At the GFN1-xTB (tight binding) level, GeSi$_2$ (space group #119) (+1% (001) biaxial strain) (remark: without LO-TO splitting) shows a highest zone-center phonon frequency of 425 cm-1.
At the PBEsol level, SnZrBa$_2$O$_6$ (space group #225) (remark: without LO-TO splitting) shows a highest zone-center phonon frequency of 771 cm-1.
According to PET-OMat-S (machine-learned potential), Na2S (space group Fm-3m) (remark: without LO-TO splitting) has a highest zone-center phonon frequency of 190 cm-1.
At the MACE-MPA-0 (machine-learned potential) level, InAu$_2$ (space group #139) (remark: without LO-TO splitting) shows a highest zone-center phonon frequency of 140 cm-1.
At the EAM (force field) level, CoMo$_3$ (space group #65) (remark: doubtful: it relaxed to a cell whose proportions differ from the given one's by over 8%; without LO-TO splitting) shows a highest zone-center phonon frequency of 281 cm-1.
According to r2SCAN, ordered ZnS$_{0.75}$Se$_{0.25}$ (space group #6) (remark: without LO-TO splitting) has a highest zone-center phonon frequency of 335 cm-1.
According to rigid-ion Morse (force field), SrAl2ZrO6 (space group P4/mmm) (remark: without LO-TO splitting) has a highest zone-center phonon frequency of 885 cm-1.
At the PET-OMat-S+D3(BJ) (machine-learned potential) level, Ba2SnTiO6 (space group Fm-3m) (-2% biaxial strain in the (001) plane) (remark: without LO-TO splitting) shows a highest zone-center phonon frequency of 773 cm-1.
According to MACE-MPA-0 (machine-learned potential), CaSO4 (space group F-43m) (remark: without LO-TO splitting) has a highest zone-center phonon frequency of 1056 cm-1. As measured, CaSO4 (Cmcm) has a highest zone-centre phonon of 1160 cm⁻¹ (Raman).
According to SevenNet-l3i5 (machine-learned potential), GaScYN$_3$ (space group #156) (remark: without LO-TO splitting) has a highest zone-center phonon frequency of 612 cm-1.
At the PBE level, wurtzite aluminum antimonide (remark: without LO-TO splitting) shows a highest zone-center phonon frequency of 311 cm-1. Experimentally, AlSb (F-43m) has a highest zone-centre phonon of 319 cm⁻¹ (infrared reststrahlen reflectivity).
At the rev-vdW-DF2 level, PtSnS$_2$Se$_2$ (space group #164) (remark: without LO-TO splitting) shows a highest zone-center phonon frequency of 312 cm-1.
At the SevenNet-l3i5 (machine-learned potential) level, ordered Hf$_{0.5}$Zr$_{0.5}$GeO$_4$ (space group #25) (remark: without LO-TO splitting) shows a highest zone-center phonon frequency of 702 cm-1.
According to PET-OMat-S (machine-learned potential), LiAlS2 (space group R3m) (on the lattice of LiAlSe2) (remark: without LO-TO splitting) has a highest zone-center phonon frequency of 522 cm-1.
At the PET-OMat-S (machine-learned potential) level, WHfO$_4$ (space group #7) (remark: without LO-TO splitting) shows a highest zone-center phonon frequency of 738 cm-1.
At the MACE-MPA-0 (machine-learned potential) level, Al$_2$NP (space group #115) (remark: without LO-TO splitting) shows a highest zone-center phonon frequency of 532 cm-1.